First-principles data

Crystal	Functional	Volume per atom [Å³ per atom]	measured
cubic silver molybdate	r2SCAN+rVV10	14.1	volume 14.45 Å³/atom (298 K, diffraction)